DFT results

## delafossite CuInO2 in R-3m, +2.25% biaxial strain in the (0001) plane
DFT-PBE results
strain component in the direction normal to (0001): -1.369 %

## Hf1 N3 Nb1 Ta1 in #107
DFT-PBE results
DOS near E_F (about ±0.2 eV): 0.344 states/eV per atom
direction-averaged Drude plasma frequency: 8.147 eV
unscreened plasma energy in the basal plane: 9.610 eV
intraband plasma energy for polarisation parallel to the c axis: 3.800 eV
orientationally averaged ρλ figure of merit: 6.661 10⁻¹⁶ Ω m²
in-plane ρλ product: 4.976 10⁻¹⁶ Ω m²

## C1 Mo1 N1 Ti1 in #156, ε_[0001] = -1%, uniaxial
DFT-PBEsol results
theoretical bandgap energy: 0.00 eV

## Cd1 S5 Se1 Zn5 in #156
Stillinger-Weber (force field) results
K_0: 81 GPa

## Co2 Hf1 Si2 in #139, under uniaxial strain of +2.4% in the [001] direction, other dimensions fixed
PET-OMAD-S (machine-learned potential) results
E(ε) − E(0): 7.064 meV atom⁻¹
uniaxial stress (+ tensile, − compressive): 7.340 GPa

## sodium chloride (NaCl)
GW (G0W0@PBE) results
theoretical bandgap energy: 8.14 eV
expt.: band gap 8.5 eV

## spinel MgGa2O4 in Fd-3m
DFT-PBEsol results
ΔH_f: -2.22 eV/atom

## Mg3 S7 Se1 Zn5 in #156, biaxial ε_∥ = -1%, (11-20) plane
DFT-PBEsol results
strain component in the direction normal to (11-20): 0.969 %